First-principles data

| Formula | Space group | System | Theory | Remark | Atomic volume [Å³/atom] | experiment |
|---|---|---|---|---|---|---|
| vanadium aluminum carbide (V2AlC) | R-3m, No. 166 | - | PET-OMat-S (machine-learned potential) | - | 12.2 | - |
| V4Mo intermetallic | R-3m, No. 166 | at p = 16 GPa | PBEsol | - | 12.5 | - |
| LiHfPdAl intermetallic | F-43m, No. 216 | - | PBEsol | - | 15.4 | - |
| CoNiCuAl3 intermetallic | P3m1, No. 156 | under biaxial strain of +1.6% in the (11-20) plane | PBEsol | - | 12.2 | - |
| ZnAl4Sb4S | R3m | - | WC | - | 27.6 | - |
| Y2CuGa intermetallic | Fm-3m, No. 225 | - | HISS | - | 22.2 | - |
| BaTlO6I | P312, No. 149 | - | r2SCAN+D3(BJ)-ATM | - | 16.6 | - |
| Ag2GeMoN4 | I-4, No. 82 | - | HSE06 | - | 13.7 | - |
| SnGe2O6 | P-31m | - | PBEsol | - | 10.2 | - |
| rhodium scandium sulfide (RhSc3S6) | R-3, No. 148 | - | PET-OMat-S (machine-learned potential) | - | 20.0 | - |
| KAuSe2 | P4/mbm | -1% biaxial strain in the (100) plane | LDA | - | 25.1 | unstrained KAuSe2 (P4/mbm): volume = 27.16 Å³/atom (diffraction) |
| barium indium gallium oxide (Ba2InGaO5) | Ima2, No. 46 | - | r2SCAN | doubtful | 15.7 | - |
| scheelite-type PbWO4 | - | initial structure: I41/a | r2SCAN | - | 15.1 | volume = 14.91 Å³/atom (diffraction) |
| LaZnGa3 intermetallic | I4mm, No. 107 | - | vdW-DF3-opt1 | - | 19.4 | - |
| V2Re intermetallic | P-3m1, No. 164 | - | LDA | - | 13.1 | - |
| Li2LuBiTe4 | P2/m | - | PBEsol | - | 27.7 | - |